Within DFT-r2SCAN, Hg4Zn2SeTe5 (Cm) is found to have a lattice constant a of 14.94 Å, a lattice constant b of 4.478 Å, a lattice constant c of 12.70 Å, a density of 7.135 g/cm³, a mean distance to the nearest neighbour of 2.690 Å and a β of the conventional cell of 115.3 °.

trigonal LiTlS (P3m1) was studied in DFT-r2SCAN, where its lattice constant a equals 3.975 Å, its lattice constant c equals 5.403 Å, its density equals 5.467 g/cm³, its mean distance to the nearest neighbour equals 2.571 Å, its shortest distance from Li to its first shell of neighbours equals 2.389 Å and its longest distance from Li to its first shell of neighbours equals 2.389 Å.

Within DFT-r2SCAN, cubic Cr3PtN (Pm-3m) (remark: not the ground state; doubtful) is found to have a lattice constant a of 3.807 Å, a density of 10.98 g/cm³, a mean distance to the nearest neighbour of 2.061 Å and a mean distance from Pt to its 12 nearest neighbours of 2.692 Å. Experimentally, it has a = 3.879 Å (experimental column of Table 9.1).

rhombohedral CdIn2SiO6 (R3) ((0001) biaxial strain, ε = +0.75%) was studied in DFT-r2SCAN, where its lattice constant a equals 5.347 Å, its lattice constant c equals 13.98 Å, its density equals 6.706 g/cm³, its mean distance to the nearest neighbour equals 1.919 Å, its shortest distance from O to its first shell of neighbours equals 1.807 Å and its longest distance from O to its first shell of neighbours equals 1.845 Å.

Within DFT-r2SCAN, tetragonal ordered Sn0.5Ge0.5O2 (I-4m2) ((001) biaxial strain, ε = -1.6%) is found to have a lattice constant a of 3.802 Å, a lattice constant c of 9.864 Å, a density of 5.948 g/cm³, a mean distance to the nearest neighbour of 1.915 Å, a shortest distance from Ge to its first shell of neighbours of 1.878 Å and a longest distance from Ge to its first shell of neighbours of 1.933 Å.

Within DFT-r2SCAN, tetragonal Ti3Co2Ag (P4/mmm) is found to have a lattice constant a of 2.934 Å, a lattice constant c of 10.19 Å, a density of 6.987 g/cm³, a mean distance to the nearest neighbour of 2.627 Å and a mean distance from Ag to its 14 nearest neighbours of 3.023 Å.

tetragonal MgLaY (I4mm) was studied in DFT-r2SCAN, where its lattice constant a equals 5.396 Å, its lattice constant c equals 25.89 Å, its density equals 4.443 g/cm³, its mean distance to the nearest neighbour equals 3.378 Å, its shortest distance from Mg to its first shell of neighbours equals 3.257 Å and its longest distance from Mg to its first shell of neighbours equals 4.003 Å.

Within DFT-r2SCAN, Ga7P4As3 (R3m) is found to have a lattice constant a of 3.919 Å, a lattice constant c of 67.21 Å, a density of 4.662 g/cm³ and a mean distance to the nearest neighbour of 2.379 Å.

orthorhombic In6PSb5 (C222) was studied in DFT-r2SCAN, where its lattice constant a equals 6.447 Å, its lattice constant b equals 19.31 Å, its lattice constant c equals 6.448 Å, its density equals 5.497 g/cm³, its mean distance to the nearest neighbour equals 2.735 Å and its shortest distance from In to its first shell of neighbours equals 2.613 Å.

Within DFT-HSE06, monoclinic ordered Hg0.25Zn0.75S (Cm) (under 1.5 GPa pressure) is found to have a lattice constant a of 14.44 Å, a lattice constant b of 3.879 Å, a lattice constant c of 6.748 Å, a density of 5.205 g/cm³, a mean distance to the nearest neighbour of 2.358 Å and a shortest distance from Hg to its first shell of neighbours of 2.493 Å.

Within DFT-r2SCAN, orthorhombic Ta2AlCo5 (C222) ([100] axis strained uniaxially by +1.2%) is found to have a lattice constant a of 5.214 Å, a lattice constant b of 7.473 Å, a lattice constant c of 5.216 Å, a density of 11.17 g/cm³, a mean distance to the nearest neighbour of 2.525 Å and a shortest distance from Al to its first shell of neighbours of 2.535 Å.

Within DFT-PBEsol, NbVCu2Ge4 (P4mm) is found to have a lattice constant a of 3.624 Å, a lattice constant c of 8.703 Å, a density of 8.158 g/cm³ and a mean distance to the nearest neighbour of 2.527 Å.

PbFe2I6 (C2/m) was studied in r2SCAN+rVV10, where its lattice constant a equals 17.75 Å, its lattice constant b equals 4.205 Å, its lattice constant c equals 8.796 Å, its density equals 5.594 g/cm³, its mean distance to the nearest neighbour equals 2.858 Å and its β of the conventional cell equals 102.4 °.

Within DFT-r2SCAN, tetragonal HfZr2Ru3 (P4/mmm) ([001] axis strained uniaxially by -4.5%) is found to have a lattice constant a of 3.282 Å, a lattice constant c of 9.314 Å, a density of 10.99 g/cm³, a mean distance to the nearest neighbour of 2.789 Å, a shortest distance from Hf to its first shell of neighbours of 2.784 Å and a longest distance from Hf to its first shell of neighbours of 2.784 Å.

tetragonal HgZn4STe4 (I-4) was studied in DFT-HSE06, where its lattice constant a equals 9.597 Å, its lattice constant c equals 6.078 Å, its density equals 5.960 g/cm³ and its mean distance to the nearest neighbour equals 2.541 Å.

Ba4SrAu2S7O (Cm) (+3% biaxial strain in the (100) plane) was studied in DFT-HSE06, where its lattice constant a equals 12.70 Å, its lattice constant b equals 9.941 Å, its lattice constant c equals 8.357 Å, its density equals 5.145 g/cm³, its mean distance to the nearest neighbour equals 2.489 Å and its shortest distance from Ba to its first shell of neighbours equals 2.494 Å.

Ga2Al2P3Sb (C2) was studied in DFT-HSE06, where its lattice constant a equals 12.58 Å, its lattice constant b equals 5.640 Å, its lattice constant c equals 5.640 Å, its density equals 3.788 g/cm³, its mean distance to the nearest neighbour equals 2.405 Å and its β of the conventional cell equals 116.6 °.

rhombohedral ordered Si0.5Ge0.5 (R3) (under 7.5 GPa pressure) was studied in DFT-r2SCAN, where its lattice constant a equals 9.350 Å, its lattice constant c equals 5.727 Å, its density equals 4.628 g/cm³, its mean distance to the nearest neighbour equals 2.345 Å, its shortest distance from Ge to its first shell of neighbours equals 2.346 Å and its longest distance from Ge to its first shell of neighbours equals 2.416 Å.

Within DFT-r2SCAN, trigonal ordered ZnS0.875Se0.125 (P3m1) is found to have a lattice constant a of 3.832 Å, a lattice constant c of 25.10 Å, a density of 4.298 g/cm³ and a mean distance to the nearest neighbour of 2.340 Å.

Within DFT-r2SCAN, orthorhombic InSnF5 (Immm) ((001) biaxial strain, ε = -0.75%) is found to have a lattice constant a of 4.090 Å, a lattice constant b of 7.613 Å, a lattice constant c of 9.106 Å, a density of 3.848 g/cm³, a mean distance to the nearest neighbour of 2.055 Å and a shortest distance from F to its first shell of neighbours of 1.937 Å.

ZrNiCuSi2 (I-4m2) was studied in DFT-r2SCAN, where its lattice constant a equals 3.739 Å, its lattice constant c equals 9.913 Å, its density equals 6.461 g/cm³ and its mean distance to the nearest neighbour equals 2.409 Å.

Within DFT-r2SCAN, tetragonal SrAgO2 (P4/mmm) ([001] axis strained uniaxially by +1.6%) is found to have a lattice constant a of 4.194 Å, a lattice constant c of 3.413 Å, a density of 6.292 g/cm³, a mean distance to the nearest neighbour of 2.249 Å, a shortest distance from Sr to its first shell of neighbours of 2.704 Å and a longest distance from Sr to its first shell of neighbours of 2.704 Å.

trigonal Mn2OSe (P3m1) (under 1 GPa pressure) was studied in DFT-r2SCAN, where its lattice constant a equals 3.696 Å, its lattice constant c equals 6.300 Å, its density equals 4.564 g/cm³, its mean distance to the nearest neighbour equals 2.166 Å and its mean distance from the Mn site to its first shell of neighbours equals 2.144 Å.

Within DFT-r2SCAN, orthorhombic Cu2GeSe3 ((010) biaxial strain, ε = +1%) is found to have a lattice constant a of 4.027 Å, a lattice constant b of 11.64 Å, a lattice constant c of 5.593 Å, a density of 5.531 g/cm³, a mean distance to the nearest neighbour of 2.395 Å and a shortest distance from Se to its first shell of neighbours of 2.380 Å. As measured, Cu2GeSe3 (Imm2) has a = 5.589, c = 5.485 Å (298 K, on the paper's own axes). As measured, unstrained Cu2GeSe3 (Imm2) has a density of 5.65 g/cm³.